First-principles data

Q: What does GGA-PBEsol give for HfRuCoAl (F-43m)?
A: The volume is 14 Å³/atom.

Q: What does PET-OMat-S (machine-learned potential) give for CuGa7 (Fm-3m)?
A: The volume is 17 Å³/atom.

Task: estimate the PET-OMAD-S (machine-learned potential) result for SrZnO2 (R-3m) (at 3 GPa).
Answer: volume 18 Å³/atom
As measured, SrZnO2 (Pnma) at ambient pressure has a volume of 13.90 Å³/atom (diffraction).

Task: estimate the Tersoff (force field) result for SiO2 (Ibam) (-2.4% uniaxial strain along [100]).
Answer: volume 14 Å³/atom
In experiments on unstrained SiO2 (P3221), the volume is 12.54 Å³/atom (diffraction).